Compound & Symmetry & System & Functional & Result & experiment \\
\hline
LiCdPO4 & I-4 & - & r2SCAN+rVV10 & volume 11.3 Å³ per atom & LiCdPO4 (Pna21): volume = 11.54 Å³/atom (diffraction) \\
LaIr2B2 & Fddd & - & DFT-PBE & density 11.70 g/cm³; energy above competing phases -50 meV/atom; cohesive energy 7.03 eV/atom; states at Fermi level 0.44 per eV per atom & - \\
TiSnF6 & R-3 & - & hybrid DFT (HSE06) & calculated least direct gap 3.80 eV & - \\
ThCu2As2 & Pnma & (101) surface & r2SCAN+rVV10 & surface energy 1.37 J/m² & - \\
ThSnF8 & Pmm2 & - & r2SCAN+rVV10 & formation energy -3.47 eV per atom & - \\
Rh-on-Re(0001) slab (strain +1.5%, temperature 180 °C) & - & - & our DFT code (PBE) & d-band centre -1.97 eV; lowest exchange energy with the second layer 0.62 eV; CO adsorption energy -1.56 eV; M-CO stretch of atop CO 449 cm⁻¹ & - \\
C-terminated 3C-SiC(111) surface functionalized with ⅔ NC and ⅓ P & - & - & VASP (PBE) & grafting energy 0.773 eV per site; ionisation potential 9.76 eV; electron affinity 8.41 eV & - \\
TlCuBeSe2 & Cccm & - & r2SCAN+rVV10 & formation energy -0.52 eV per atom & - \\
ZrNI & R-3m & - & r2SCAN+rVV10 & magnetic moment 0.00 μB per atom & - \\
KSnBr3 & R-3 & - & r2SCAN+rVV10 & hole self-trapping energy 0.78 eV; depth of the self-trapped hole's level 1.97 eV & - \\
TcNi3Ge4 & Pm & - & DFT (r2SCAN) & magnetic moment 0.00 μB per atom & - \\
Cu3Au-type PaIr3 & - & - & DFT (r2SCAN) & formation energy -0.89 eV per atom & - \\
Zr3Mo2Al3B & P63/mcm & (10-10) surface & DFT (r2SCAN) & surface energy 1.98 J/m² & - \\
LiCaRu4P4(010) surface & Cmmm & - & RPBE & adsorption energy of whole N2 in RPBE -0.27 eV; energy of N2's fragments side by side in RPBE 0.63 eV & - \\
ThPtInGe2 & I4mm & (110) surface & r2SCAN+rVV10 & work function 4.29 eV & - \\
Si: the Si(001) surface with 3 Al and 1 O added, structure 1d8f6b & - & - & our DFT code (PBEsol) & energy from the start -0.79 eV & - \\